Calculated properties

PBE predicts that MgSrF₄ [Cmc2₁] (+2% biaxial strain in the (001) plane, other dimensions held) has a calculated lowest direct band-gap energy E_dir of 6.582 eV. PBEsol predicts that Zn₃CdO₄ [P3m1] has a formation enthalpy of -1.3 eV atom⁻¹. r2SCAN gives ScBN₂ [Amm2] (remark: doubtful: it includes the strain energy of another functional's geometry) a formation enthalpy of -0.7 eV atom⁻¹. r²SCAN+D3(BJ) gives Sb₂Te₃ [R3̄m] (at 8 GPa) a calculated electronic band gap of 0.0 eV. As measured, Sb2Te3 (tetradymite, R-3m) at ambient pressure has a band gap of 0.3 eV (298 K). PBE predicts that MnCoOS [Cm] (+2% uniaxial strain along [010], other dimensions held) has a maximum local spin moment of 4.106 Bohr magnetons, an E_strained − E_unstrained of 1.830 meV atom⁻¹ and a uniaxial tensile stress (negative in compression) of 2.288 GPa. PBE gives BiRbSe₂ [R3̄m] a volume of 33 Å3/atom. r²SCANh gives SnO₂ [P6₃/mmc] a calculated electronic band gap of 3.3 eV. Experimentally, SnO2 (rutile, P42/mnm) has a band gap of 3.8 eV (powder, UV-vis-NIR diffuse reflectance). PBE gives Hf₂SrBaO₆ [P4/mmm] (+4.5% shear strain between [110] and [001]) (remark: doubtful: the result may have an error that comes from the set-up or the analysis) a me* of 0.48 m₀. PET-OMat-S (machine-learned potential) predicts that TiHfBiLiO₆ [F4̄3m] (at 3 GPa) has a volume of 12 Å3/atom. PBE predicts that Mo₂W₂TaC₅ [P3m1] (P3m1 order with 17% unlike pairs) (remark: doubtful: it includes the strain energy of another functional's geometry) has a formation enthalpy of -0.2 eV atom⁻¹. PBEsol gives TiWTaC3 [P3m1] a formation enthalpy of -0.5 eV atom⁻¹. PBEsol gives ZnMgO₂ [P4/mmm] a static dielectric constant κ of 16.